At the r2SCAN level, rhombohedral LaFeO3 (R-3c) (-2.4% biaxial strain in the (0001) plane) shows an average volume per atom of 12 Å³/atom. Measurements on unstrained LaFeO3 (Pnma) find a volume of 12.10 Å³/atom (50 K, diffraction).